| compound | symmetry | case | theory | remark | result | observed |
|---|---|---|---|---|---|---|
| Zr2Ag intermetallic | I4/mmm | +1% axial strain in the [100] direction | PBE | - | atomic volume 22 Å³ per atom | unstrained Zr2Ag (I4/mmm): volume 21.08 Å³/atom (diffraction) |
| Fe3Co10Mn intermetallic | P3m1 | - | PET-OMat-S (machine-learned potential) | - | Hill shear modulus 81.62 GPa; Young's modulus (Voigt–Reuss–Hill average) 189.8 GPa; single-crystal elastic constant C11 237.2 GPa; single-crystal elastic constant C12 77.18 GPa; single-crystal elastic constant C13 8.23 GPa; single-crystal elastic constant C33 199.2 GPa | - |
| TaMo3S7Te | Cm | - | r²SCAN+rVV10 | doubtful: it includes the strain energy of another functional's geometry | heat of formation -1.0 eV/atom | - |
| W2Mo2S7Se | Pm | -2.4% biaxial strain in the (001) plane | PBE+D3(BJ) | - | calculated band gap E_g 0.9 eV | - |
| RuNiAl2 intermetallic | P4/mmm | -1% axial strain in the [100] direction | PBEsol | - | c 5.689 Å; ρ_calc 7.112 g/cc; mean distance to the closest neighbouring atom 2.530 Å; min. Ni–1NN distance 2.529 Å; longest Ni–neighbour distance in the first coordination sphere 2.982 Å; average transverse strain 0.307 % | - |
| HfZrTi2O8 | Imm2 | -0.8% biaxial strain in the (001) plane | PBE | - | calculated band gap E_g 2.4 eV | - |
| Sn2Ge3Si3 | Cm | +2.4% uniaxial strain along [100], other dimensions held | PBEsol | - | mean distance to the closest neighbouring atom 2.462 Å; min. Sn–1NN distance 2.556 Å; longest Sn–neighbour distance in the first coordination sphere 2.803 Å | - |
| Zr6CuZn intermetallic | Pm-3 | - | PBEsol | - | heat of formation -0.1 eV/atom | - |
| rock salt magnesium sulfide | Fm-3m | - | PBE | - | hole effective mass m_h* harmonically averaged over directions 0.519 m_e | - |
| TiSeS | P-3m1 | +0.8% axial strain in the [11-20] direction | LDA | - | density of states within about 0.2 eV of the Fermi energy 0.267 states/eV per atom | - |
| BaHg2Si2S7 | Pc | - | HSE06@PBE | - | calculated band gap E_g 2.9 eV | - |
| ScCu2InO4 | C2/m | - | GLLB-SC | doubtful | hole effective mass m_h* harmonically averaged over directions 3.339 m_e | - |
| Fe5Co2Pd2Ni | Amm2 | +1% uniaxial strain along [100] | MACE-MPA-0 (machine-learned potential) | - | strain energy per atom 0.344 meV per atom; longitudinal stress in uniaxial tension (+) or compression (−) 0.855 GPa | - |
| tantalum niobium nitride (TaNbN2) | Cm | - | PBE | - | density of states within about 0.4 eV of the Fermi energy 0.128 states/eV per atom | - |
| hafnium silicon telluride | - | isolated sheet, in-plane strain: +1%, biaxial | MS2 | doubtful | density of states within about 0.2 eV of the Fermi energy 0.295 states/eV per atom | - |
| GaAlSb2 | P-4m2 | -2% biaxial strain in the (001) plane | PET-OMAD-S (machine-learned potential) | - | atomic volume 28 Å³ per atom | - |
| potassium scandium hafnium oxide (KScHf2O6) | P4/mmm | - | PBE | - | heat of formation -2.9 eV/atom | - |
| 1T-tin disulfide | - | -2.4% biaxial strain parallel to (0001), zero out-of-plane strain | PBE+D3(BJ) | - | mean distance to the closest neighbouring atom 2.557 Å; min. Sn–1NN distance 2.557 Å; longest Sn–neighbour distance in the first coordination sphere 2.557 Å | - |
| barium indium tantalate | P4/mmm | - | TPSS | - | CBM effective mass 0.46 m_e | - |
| rubidium tungsten oxide (RbW2O6) | Fm-3m | - | r2SCAN | - | density of states within about 0.2 eV of the Fermi energy 0.146 states/eV per atom | - |
| aluminum nitride | - | - | GW (G0W0@PBEsol) | - | calculated band gap E_g 5.6 eV | band gap 6.23 eV (300 K) |
| VHfAs2Cl2 | P2/m | pressurized to 0.5 GPa | LDA | - | density of states within about 0.2 eV of the Fermi energy 0.627 states/eV per atom; highest spin magnetic moment among all atomic sites 0.039 μB | - |
| trigonal tellurium | P3121 | pressurized to 4 GPa | r²SCAN+rVV10+SOC | - | lowest zone-centre optic mode frequency (negative when imaginary) 87.41 cm-1 | - |
| RhSi | P21/c | -1.5% biaxial strain in the (001) plane | PBE | doubtful | strain energy per atom 7.018 meV per atom | - |